| formula | symmetry | experiment | theory | atomic volume [Å³ per atom] |
|---|---|---|---|---|
| ZnFeAl4O8 | F-43m | - | r²SCAN+U | 10 |
| Pd5P8S2 | P21/c | - | rev-vdW-DF2 | 17 |
| NaCl-type praseodymium arsenide | - | volume = 26.96 Å³/atom (diffraction) | r²SCAN+rVV10 | 28 |
| Sr8Sb4SeS | I-4 | - | r²SCAN+rVV10 | 33 |
| CdInPS | P3m1 | - | hybrid DFT (HSE06) | 24 |
| lithium niobite (LiNbO2) | - | volume = 9.66 Å³/atom (diffraction) | r²SCAN+rVV10 | 9 |
| Re2IrB6 | Cmcm | - | DFT (r2SCAN) | 9 |
| MoTe | P63/m | - | DFT (r2SCAN) | 29 |
| CaZn2Ge2 | C2/m | CaZn2Ge2 (I4/mmm): volume = 19.23 Å³/atom (diffraction) | DFT (r2SCAN) | 19 |
| SbBr4 | Cmmm | - | r²SCAN+rVV10 | 32 |
| Zr4InC3 | P63/mmc | - | DFT-PBEsol | 15 |
| Zr3TiTa16N24 | P312 | - | DFT (r2SCAN) | 11 |
| CsSnBi | P3m1 | - | r²SCAN+rVV10 | 42 |
| B3 aluminum phosphide | - | - | DFT (r2SCAN) | 21 |
| Ho4In2O9 | Cmc21 | - | hybrid DFT (HSE06) | 14 |
| Rh3Cu2Al5 | R-3m | - | DFT (r2SCAN) | 13 |
| PtSnSe4 | P2/c | - | HSE06+D3 | 22 |
| HgInPb3Bi | P-6 | - | DFT (LDA) | 27 |
| Gd2Be3W2O12 | I41/acd | - | DFT (r2SCAN) | 11 |
| digallium pentatelluride (Ga2Te5) | Pnnm | - | r²SCAN+rVV10 | 33 |
| V4N3 | I4/mmm | - | DFT (r2SCAN) | 9 |
| Pb4Lu2O7 | Iba2 | - | r²SCANh | 19 |
| CdGa2SnP4 | P-42m | - | r²SCAN+rVV10 | 22 |
| triiron nitride (Fe3N) | C2221 | Fe3N (P6322): volume = 10.58 Å³/atom (diffraction) | DFT (r2SCAN) | 10 |